DFT results

With PBEsol, we obtain for Hf3BN2 (Immm) (-1.5% biaxial strain in the (001) plane) (remark: without LO-TO splitting) a highest phonon wavenumber at q = 0 (without LO–TO splitting) of 694 1/cm.
With PBEsol, we obtain for BaRh2GaAs (I4mm) (-0.5% biaxial strain in the (100) plane) (remark: without LO-TO splitting) a highest phonon wavenumber at q = 0 (without LO–TO splitting) of 267 1/cm.
With SevenNet-l3i5 (machine-learned potential), we obtain for KCuC2 (P4/mmm) (remark: without LO-TO splitting) a highest phonon wavenumber at q = 0 (without LO–TO splitting) of 1938 1/cm. Experiment gives KCuC2 (P42/mmc) a highest zone-centre phonon of 1959 cm⁻¹ (powder, Raman).
With r2SCAN, we obtain for monoclinic Sn3Si5GeC3 (#8) (remark: without LO-TO splitting) a highest phonon wavenumber at q = 0 (without LO–TO splitting) of 717 1/cm.
With rev-vdW-DF2, we obtain for rhombohedral Ir (#166) (remark: without LO-TO splitting) a highest phonon wavenumber at q = 0 (without LO–TO splitting) of 192 1/cm.
Calculations on tetragonal Al3Cu2Mg (#123) with PBEsol (remark: without LO-TO splitting) yield a highest phonon wavenumber at q = 0 (without LO–TO splitting) of 282 1/cm.
Calculations on trigonal GeBi4Te7 (#164) ((0001) in-plane biaxial strain of -3%, no out-of-plane cell relaxation) with rVV10 (remark: without LO-TO splitting) yield a highest phonon wavenumber at q = 0 (without LO–TO splitting) of 151 1/cm.
With PBEsol, we obtain for monoclinic AlIn2YN4 (#6) (remark: without LO-TO splitting) a highest phonon wavenumber at q = 0 (without LO–TO splitting) of 681 1/cm.
With r2SCAN, we obtain for orthorhombic HfTe (#62) (remark: without LO-TO splitting) a highest phonon wavenumber at q = 0 (without LO–TO splitting) of 175 1/cm.
With r2SCAN, we obtain for orthorhombic TaSi2 (#63) (with the lattice vectors of HfSi2) (remark: without LO-TO splitting) a highest phonon wavenumber at q = 0 (without LO–TO splitting) of 381 1/cm.
Calculations on orthorhombic Hg4CdTe5 (#44) with PET-OMat-S (machine-learned potential) (remark: without LO-TO splitting) yield a highest phonon wavenumber at q = 0 (without LO–TO splitting) of 134 1/cm. In the lab, Hg0.8Cd0.2Te (alloy, F-43m) shows a highest zone-centre phonon of 153.7 cm⁻¹ (film, 30 K, far-infrared reflectivity).
With PET-MAD-S 1.6 (machine-learned potential), we obtain for monoclinic CdMgTeS (#6) (remark: without LO-TO splitting) a highest phonon wavenumber at q = 0 (without LO–TO splitting) of 334 1/cm.